DFT results

Nb2AsPO10 (space group P-4m2) | MACE-MPA-0 (machine-learned potential) | shear modulus (Hill average) 46.10 GPa | Young's modulus (Hill average) 117.6 GPa | highest zone-centre vibration of the computed cell 1025 cm⁻¹
Cd3ZnTe2Se2 (space group Cmm2) | MACE-MPA-0+D3(BJ) (machine-learned potential) | shear modulus (Hill average) 13.72 GPa | Young's modulus (Hill average) 37.42 GPa | highest zone-centre vibration of the computed cell 185.3 cm⁻¹
HfTiN2 (space group P-6m2) | PET-MAD-S 1.6 (machine-learned potential) | shear modulus (Hill average) 189.2 GPa | Young's modulus (Hill average) 447.2 GPa | elastic constant C11 511.5 GPa | elastic constant C12 103.6 GPa | elastic constant C13 76.00 GPa | elastic constant C33 574.5 GPa
ZrSnS2Se2 (space group P2/m) | PBE+D3(BJ) | shear modulus (Hill average) 19.05 GPa | Young's modulus (Hill average) 48.50 GPa | Poisson's ratio (Hill average) 0.273
Ti3InO6 (space group R3) | SevenNet-0 (machine-learned potential) | shear modulus (Hill average) 45.63 GPa | Young's modulus (Hill average) 120.1 GPa | highest zone-centre vibration of the computed cell 505.4 cm⁻¹ | energy of mixing from In2O3 and Ti2O3 in the R-3c structure 33.92 meV/atom
Al3In3SbAs4P (space group Cm) | DFT (r2SCAN) | shear modulus (Hill average) 34.76 GPa | Young's modulus (Hill average) 88.46 GPa | highest zone-centre vibration of the computed cell 403.0 cm⁻¹ | energy of mixing from In6SbAs4P and Al6SbAs4P in the Cm structure 1.898 meV/atom | Poisson's ratio (Hill average) 0.272 | Vickers hardness (empirical estimate) 5.249 GPa
rock salt hafnium(IV) carbide (space group Fm-3m) | SevenNet-0 (machine-learned potential) | shear modulus (Hill average) 151.9 GPa | Young's modulus (Hill average) 380.6 GPa | elastic constant C11 540.9 GPa | elastic constant C12 114.6 GPa | elastic constant C44 120.8 GPa | Poisson's ratio (Hill average) 0.253; vs observed: shear modulus = 179 GPa (rock salt), Young's modulus = 410 GPa (ceramic), C11 = 500 GPa, C12 = 114 GPa (B1 NaCl, 298 K), C44 = 180 GPa, Poisson's ratio = 0.17 (298 K, approximate value)
In2Ga2SbAsBi2 (space group R3m) | PET-OMAD-S (machine-learned potential) | shear modulus (Hill average) 17.89 GPa | Young's modulus (Hill average) 47.04 GPa | elastic constant C11 67.41 GPa | elastic constant C12 30.04 GPa | elastic constant C13 26.62 GPa | elastic constant C33 79.05 GPa
Sb4Se5S (space group Pmn2_1) | SevenNet-0+D3(BJ) (machine-learned potential) | shear modulus (Hill average) 12.41 GPa | Young's modulus (Hill average) 32.57 GPa | highest zone-centre vibration of the computed cell 258.6 cm⁻¹ | energy of mixing from Sb2Se3 and Sb2S3 in the Pnma structure 3.349 meV/atom | Poisson's ratio (Hill average) 0.312
LiCuO2 (space group C2/m) | SevenNet-l3i5 (machine-learned potential) | shear modulus (Hill average) 37.21 GPa | Young's modulus (Hill average) 97.87 GPa | Poisson's ratio (Hill average) 0.315 | longitudinal speed of sound in a polycrystal 5.628 km/s | transverse speed of sound in a polycrystal 2.924 km/s | elastic Debye temperature 455.6 K
AgCuIn4 (space group I422) | MACE-MPA-0 (machine-learned potential) | shear modulus (Hill average) 11.94 GPa | Young's modulus (Hill average) 33.35 GPa | elastic constant C11 73.27 GPa | elastic constant C12 46.89 GPa | elastic constant C13 41.87 GPa | elastic constant C33 75.47 GPa
Hf3Mo2WC3N3 (space group P31m) | MACE-MPA-0 (machine-learned potential) | shear modulus (Hill average) 92.08 GPa | Young's modulus (Hill average) 244.9 GPa | highest zone-centre vibration of the computed cell 491.2 cm⁻¹ | energy of mixing from HfMoCN and HfWCN in the P3m1 structure 1.625 meV/atom